Computed values

PBEsol predicts that Nb2TaN3 (space group P-62m, hexagonal) (remark: doubtful) has a D(E) averaged from about 0.2 eV below to about 0.2 eV above EF of 0.085 states/eV per atom. PBEsol gives L12 InPt3 (space group Pm-3m) a D(E) averaged from about 0.2 eV below to about 0.2 eV above EF of 0.741 states/eV per atom, an average vF of 3.963 10⁵ m/s, a direction-averaged ωp of 4.936 eV and an orientation-averaged ρλ product of 9.494 10⁻¹⁶ Ω m². revPBE+SOC gives Al5RhTa2 (space group P4/mmm, tetragonal) a D(E) averaged from about 0.2 eV below to about 0.2 eV above EF of 0.568 states/eV per atom. PBE predicts that B11 CuTi has a D(E) averaged from about 0.2 eV below to about 0.2 eV above EF of 0.603 states/eV per atom and an average vF of 3.902 10⁵ m/s. AM05 gives hexagonal vanadium diboride a D(E) averaged from about 0.2 eV below to about 0.2 eV above EF of 0.389 states/eV per atom, an average vF of 5.034 10⁵ m/s, a direction-averaged ωp of 6.184 eV, an ωp (basal plane) of 5.895 eV, a c-axis Drude plasma frequency of 6.724 eV and an orientation-averaged ρλ product of 7.049 10⁻¹⁶ Ω m². PBE gives Ti2RuAl (space group P4/mmm) a D(E) averaged from about 0.2 eV below to about 0.2 eV above EF of 0.963 states/eV per atom and an average vF of 2.244 10⁵ m/s. PW91 predicts that HfGa2 (space group P6/mmm) has a D(E) averaged from about 0.2 eV below to about 0.2 eV above EF of 0.370 states/eV per atom and an average vF of 6.622 10⁵ m/s. PBEsol predicts that GaNb3 (space group Pm-3n, cubic) (using the Mo3Ga cell parameters) has a D(E) averaged from about 0.2 eV below to about 0.2 eV above EF of 1.164 states/eV per atom. revPBE gives CsCl-type RuSi (space group Pm-3m) (remark: doubtful) a D(E) averaged from about 0.2 eV below to about 0.2 eV above EF of 0.142 states/eV per atom. PBEsol gives ZnCuSTe (space group R3m, rhombohedral) a D(E) averaged from about 0.2 eV below to about 0.2 eV above EF of 0.547 states/eV per atom and an average vF of 4.467 10⁵ m/s. LDA gives CaF2-type cobalt disilicide (uniaxial [110] strain of -1%) a D(E) averaged from about 0.2 eV below to about 0.2 eV above EF of 0.332 states/eV per atom, an average vF of 7.592 10⁵ m/s, a strain-induced change in total energy of 0.812 meV atom⁻¹ and a uniaxial stress σ (positive in tension) of -2.140 GPa. PBE gives Nb (space group Im-3m) (+0.75% biaxial strain in the (001) plane) a D(E) averaged from about 0.2 eV below to about 0.2 eV above EF of 1.508 states/eV per atom, an average vF of 5.614 10⁵ m/s, a direction-averaged ωp of 9.321 eV, an ωp (basal plane) of 9.270 eV, a c-axis Drude plasma frequency of 9.424 eV and an orientation-averaged ρλ product of 3.852 10⁻¹⁶ Ω m². Experiment gives unstrained Nb (Im-3m) a plasma energy of 7.91 eV (from infrared Drude fit, optical) and a product of resistivity and mean free path of 3.72 10⁻¹⁶ Ω m² (the material constant of Mayadas et al.). r²SCAN gives dimolybdenum nitride (space group P4_2/mnm, tetragonal) a D(E) averaged from about 0.2 eV below to about 0.2 eV above EF of 0.654 states/eV per atom, a direction-averaged ωp of 4.185 eV, an ωp (basal plane) of 3.775 eV, a c-axis Drude plasma frequency of 4.903 eV, an orientation-averaged ρλ product of 11.62 10⁻¹⁶ Ω m² and a product of resistivity and electron mean free path in the ab plane of 14.17 10⁻¹⁶ Ω m². PBEsol predicts that cubic Laves phase NaAu2 has a D(E) averaged from about 0.2 eV below to about 0.2 eV above EF of 0.228 states/eV per atom, a polycrystalline shear modulus in the Voigt-Reuss-Hill approximation of 32.32 GPa, a Young's modulus (Voigt–Reuss–Hill average) of 86.37 GPa, an elastic modulus C11 of 118.4 GPa, an elastic modulus C12 of 72.47 GPa and an elastic modulus C44 of 40.64 GPa. r²SCAN gives Sn3Y (space group Pm-3m, cubic) (using the YIn3 cell parameters) a D(E) averaged from about 0.2 eV below to about 0.2 eV above EF of 0.504 states/eV per atom and an average vF of 7.925 10⁵ m/s. LDA predicts that HgAl2C2 (space group P-3m1) has a D(E) averaged from about 0.2 eV below to about 0.2 eV above EF of 0.108 states/eV per atom.